{"compound": "InGa2Al3As2P4", "space_group": "#8", "method": "DFT-PBEsol", "formation energy [eV per atom]": -0.40}
{"compound": "GaAlNAs", "space_group": "#156", "method": "DFT-PBEsol", "formation energy [eV per atom]": -0.38}
{"compound": "Hf3Ti3Cr2N8", "space_group": "#71", "method": "WC", "remark": "doubtful: it includes the strain energy of another functional's geometry", "formation energy [eV per atom]": -1.56}
{"compound": "tetragonal BiOCl", "space_group": "#129", "method": "PBE+D3(BJ)", "formation energy [eV per atom]": -1.40, "lab value": "formation enthalpy = -369 kJ/mol (tetragonal)"}
{"compound": "TaNbN2", "space_group": "C2", "method": "DFT (LDA)", "formation energy [eV per atom]": -1.77}
{"compound": "Y2ScGaAlN5", "space_group": "#8", "method": "DFT-PBE", "remark": "doubtful: it includes the strain energy of another functional's geometry", "formation energy [eV per atom]": -1.34}
{"compound": "InS", "space_group": "#194", "method": "PBEsol+D3(BJ)", "remark": "doubtful: it includes the strain energy of another functional's geometry", "formation energy [eV per atom]": -0.59, "lab value": "InS (Pnnm): formation enthalpy = -140 kJ/mol (298 K, thermochemical tables)"}
{"compound": "Ba2CaPbTi4O12", "space_group": "#107", "method": "optB88-vdW", "remark": "doubtful: it includes the strain energy of another functional's geometry", "formation energy [eV per atom]": -3.34}